Computed values

| compound | symmetry | case | observed | method | remark | result |
|---|---|---|---|---|---|---|
| ordered In0.25Ga0.25Al0.5N | #6 | - | - | r²SCAN | - | energy relative to the Pmm2 order 0.834 meV/atom |
| AlNTi2 MAX phase | - | biaxially strained by -1% in the (0001) plane | - | GGA-PBEsol | - | volume 13 Å³ per atom |
| AuKO8Re2 | #82 | - | - | GGA-PBEsol | without LO-TO splitting | highest zone-center phonon frequency 962 cm⁻¹ |
| AuGaSc | #186 | +1.6% biaxial strain parallel to (0001), zero out-of-plane strain | - | AM05 | - | density of states within about 0.2 eV of the Fermi level 0.715 states/eV per atom |
| AlAs2Ga2P | #156 | - | - | PW91 | - | hole mass (harmonic mean over directions) 0.143 m_e |
| B4N3P | #166 | - | - | GLLB-SC | - | mean electron effective mass 0.80 electron masses |
| BaO3Re | #194 | - | - | rSCAN | - | density of states at the Fermi level 0.146 states/eV per atom |
| A15 Mo3Pt | - | - | a = 4.989 Å (A15) | GGA-PBE | - | lattice constant a 5.005 Å; density 12.79 g/cm³; mean distance to the nearest neighbour 2.576 Å |
| BiTeCl | P63mc | +0.8% biaxial strain in the (0001) plane | BiTeCl (P63mc): band gap 0.77 eV (an absorption edge that doping may raise slightly, at 5 K, by infrared transmission, on thin flakes) | GW (G0W0 from LDA) | - | computed band gap 1.7 eV |
| manganese monosilicide | #194 | wurtzite starting geometry | - | optB88-vdW | doubtful: it includes the strain energy of another functional's geometry | energy relative to the P213 structure 647.0 meV/atom |
| Al3PAs2 | P3m1 | - | - | GGA-PBE | - | computed band gap 1.4 eV |
| AsLaTe | #62 | biaxially strained by +2.4% in the (001) plane | - | r²SCAN | - | longest distance from La to its first shell of neighbours 3.349 Å; strain normal to the (001) plane -1.653 % |
| Ag4Ge2Zr3 | #189 | -3% biaxial strain parallel to (0001), zero out-of-plane strain | - | LDA | - | density of states within about 0.2 eV of the Fermi level 0.354 states/eV per atom; energy relative to the unstrained cell 32.49 meV/atom; mean in-plane stress, positive in tension -10.76 GPa |
| hafnium diselenide | #164 | cell parameters taken from HfS2 | - | vdW-DF2 | - | lowest optical phonon at the zone centre (negative if imaginary) 87.23 cm⁻¹ |
| MoW2NbC4 | Pmm2 | - | - | WC | - | density of states within about 0.2 eV of the Fermi level 0.365 states/eV per atom |
| aluminum tantalate | #115 | - | - | GW (G0W0 from PBE) | - | computed smallest direct gap 4.710 eV |
| ordered Ge0.25Si0.75 | #156 | - | Ge0.25Si0.75 (diamond-type random alloy, Fd-3m): highest zone-centre phonon 502 cm⁻¹ (film, 300 K, Raman scattering) | PET-OMat-S (machine-learned potential) | without LO-TO splitting | highest zone-center phonon frequency 483 cm⁻¹ |
| ordered Ga0.5Al0.5Sb | #115 | under 2 GPa | - | GGA-PBE | - | volume 29 Å³ per atom |
| AsLi2O6Ta | #83 | - | - | GGA-PBE | - | density 5.776 g/cm³; mean distance to the nearest neighbour 1.968 Å; lattice constant a 5.214 Å; lattice constant c 3.867 Å; mean distance from the As site to its 6 nearest neighbours 1.866 Å |
| AlBiO3 | #160 | biaxially strained by +1% in the (0001) plane | - | GGA-PBEsol | - | mean electron effective mass 0.31 electron masses |
| lithium digermanate | #37 | cell parameters taken from Li2Si2O5 | - | GGA-PBEsol | - | hole mass (harmonic mean over directions) 2.646 m_e |
| γ-triphosphorus pentanitride | - | -3.6% biaxial strain parallel to (001), zero out-of-plane strain | - | PBE+D3(BJ) | - | mean electron effective mass 1.27 electron masses |
| BInN2 | #156 | - | - | LAK | - | volume 11 Å³ per atom |
| hexagonal barium titanate | #194 | under +2.25% shear between [0001] and [1-100] | - | GGA-PBE | - | mean distance to the nearest neighbour 2.143 Å; shortest distance from Ba to its first shell of neighbours 2.794 Å; longest distance from Ba to its first shell of neighbours 3.037 Å |
| CoNi2RuSi8 | #99 | biaxially strained by +0.5% in the (001) plane | - | GGA-PBE | - | density of states within about 0.4 eV of the Fermi level 0.302 states/eV per atom; energy relative to the unstrained cell 0.402 meV/atom; mean in-plane stress, positive in tension 0.797 GPa |
| ordered Mg0.5Cd0.25Zn0.25O | #6 | biaxially strained by -2% in the (001) plane | - | GGA-PBE | - | computed smallest direct gap 1.221 eV |
| ordered Si0.5Ge0.5O2 | #65 | uniaxial [001] strain of +1.5% | - | GGA-PBE | - | volume 9 Å³ per atom |
| Co2P2Sr | #139 | uniaxial [001] strain of +0.8% | - | LDA | - | net magnetic moment 0.0 μB per atom |
| wurtzite AlSb | P63mc | at 0.5 GPa | AlSb (F-43m) at ambient pressure: band gap 1.68 eV (27 K) | BLYP+SOC | - | computed band gap 0.8 eV |
| AgAuO8Re2 | #82 | - | - | r²SCAN | doubtful | hole mass (harmonic mean over directions) 3.736 m_e |
| kesterite CZTS | - | uniaxial [001] strain of -2.25% | - | GGA-PBEsol | - | energy relative to the unstrained cell 1.612 meV/atom; uniaxial stress, positive in tension -1.126 GPa |
| cubic zirconia | #225 | - | ZrO2 (monoclinic, P21/c): highest zone-centre phonon 757 cm⁻¹ (highest Raman-active mode, Raman spectroscopy) | LDA | without LO-TO splitting | highest zone-center phonon frequency 581 cm⁻¹ |